Calculated properties

Au3YB2 (P6/mmm) | r²SCAN | resistivity times mean free path, ρλ (along c) 6.979 10⁻¹⁶ Ω m²
TaAu (P4/nmm), -1.2% uniaxial strain along [100] | SCAN | density of states within about 0.2 eV of the Fermi level 0.738 states/eV per atom | mean Fermi velocity 5.294 10⁵ m/s
ZnCd2CaS4 (R3m) | LDA | hole mass (harmonic mean over directions) 0.549 m_e
PbNa2Br4 (Cmmm) | HISS+SOC | computed band gap 3.8 eV
CdScTlF6 (P312) | LDA (remark: doubtful: it relaxed to a cell whose proportions differ from the given one's by over 8%) | formation energy -3.0 eV/atom
HgSrF4 (P4/nmm), 2 + 2 superlattice | SevenNet-l3i5 (machine-learned potential) | bulk modulus 85 GPa
rock-salt InSe (Fm-3m) | HSE06+D3(BJ) (remark: doubtful: it includes the strain energy of another functional's geometry) | formation energy -0.5 eV/atom; vs expt.: InSe (phase not stated): formation enthalpy -28 kcal/mol (298 K)
3R-WS2 (R3m), -2.4% uniaxial strain along [1-100], other dimensions held | GFN1-xTB (tight binding) (remark: doubtful: it relaxed to a cell whose proportions differ from the given one's by over 8%; without LO-TO splitting) | highest zone-center phonon frequency 452 cm-1; vs expt.: unstrained WS2 (P63/mmc): highest zone-centre phonon 438.3 cm⁻¹ (powder, 300 K, infrared reflectance)
SrBiF5 (C2/c) | DD-r2SCANH | computed band gap 7.9 eV
Ba2BN2Br (R-3m), on the lattice of Ba2BN2Cl | GGA-PBEsol | lowest optical phonon at the zone centre (negative if imaginary) 41.41 cm⁻¹ | mean electronic relative permittivity 3.951 | long-wavelength refractive index (mean over directions) 1.988 | birefringence (extraordinary less ordinary index) 0.038
PbNa2I4 (Cmmm), +1.2% biaxial strain in the (001) plane | r²SCAN | static dielectric constant 10
SnZn2Te4 (I-4) | GGA-PBEsol | shear modulus (Hill average) 18.95 GPa | Young's modulus (Hill average) 47.66 GPa | elastic constant C11 49.31 GPa | elastic constant C12 26.67 GPa | elastic constant C13 23.72 GPa
In2GeO (I-42d) | vdW-DF-cx | density of states within about 0.2 eV of the Fermi level 0.121 states/eV per atom
TaWSe3S (Pm) | LDA | density of states within about 0.4 eV of the Fermi level 0.511 states/eV per atom
Ni2Ce3O6 (I4/mmm) | HSE | computed band gap 0.0 eV
InSrN (P4/nmm) | HSE12s | elastic constant C33 162.6 GPa | elastic constant C44 46.03 GPa | Poisson's ratio (Hill average) 0.254 | longitudinal speed of sound in a polycrystal 4.515 km/s | transverse speed of sound in a polycrystal 2.592 km/s | elastic Debye temperature 312.3 K
rutile SnO2 (P4_2/mnm), -1.2% uniaxial strain along [100] | HSE | computed band gap 2.9 eV; vs expt.: unstrained SnO2 (tetragonal, P42/mnm): band gap 3.6 eV
AlCa3N3 (P4/mmm) | PET-MAD-S 1.6 (machine-learned potential) (remark: without LO-TO splitting) | highest zone-center phonon frequency 930 cm-1
Al2ZnW (I-4m2) | HISS (remark: without LO-TO splitting) | highest zone-center phonon frequency 369 cm-1
half-Heusler TiPtGe (F-43m), +0.75% uniaxial strain along [110] | r²SCAN | volume 18 Å³/atom
CSi3 (P-6m2) | LDA | volume 14 Å³/atom
TiWVC3 (P3m1) | HSE12s | density of states within about 0.2 eV of the Fermi level 0.351 states/eV per atom
RuTa3N4 (P-3m1) | GGA-PBEsol (remark: without LO-TO splitting) | highest zone-center phonon frequency 588 cm-1
Sn3TeSe8 (R-3m), +1.5% shear strain between [11-20] and [0001] | r2SCAN+D3(BJ) (remark: without LO-TO splitting) | highest zone-center phonon frequency 249 cm-1
ZrBi2PbO6 (R3) | r²SCAN | volume 16 Å³/atom
CuPdSrGe2 (I-4m2), at 4 GPa | GGA-PBEsol | volume 18 Å³/atom
YRuGeSi2 (Fmm2) | GGA-PBEsol | density of states within about 0.4 eV of the Fermi level 0.353 states/eV per atom | highest zone-centre vibration of the computed cell 465.2 cm⁻¹
Cu3Au-type MnNi3 | r²SCAN | volume 11 Å³/atom; vs expt.: volume 11.60 Å³/atom (diffraction)
argutite (GeO2), +1.6% uniaxial strain along [110] | GGA-PBEsol | energy relative to the unstrained cell 2.814 meV/atom | uniaxial stress, positive in tension 6.178 GPa
Zr2MgGe (P4/mmm) | GGA-PBEsol | elastic constant C13 80.50 GPa | elastic constant C33 132.3 GPa | elastic constant C44 82.60 GPa | Drude plasma energy (mean over directions) 4.739 eV | Drude plasma energy (in the basal plane) 4.912 eV | Drude plasma energy (along c) 4.373 eV
ordered Hf0.5Zr0.5Br4 (P2) | MACE-MPA-0+D3(BJ) (machine-learned potential) | volume 32 Å³/atom
TaSi3CGe3 (Pmm2) | HSE | density of states within about 0.2 eV of the Fermi level 0.263 states/eV per atom